Calculated properties

Task: estimate the DFT (LDA) result for GaSb (remark: doubtful: the gap is so narrow that the bands may be crossed or inverted).
Answer: calculated smallest direct gap 0.104 eV
As measured, it has a band gap of 0.81 eV (zinc blende, 0 K, low-temperature photoluminescence).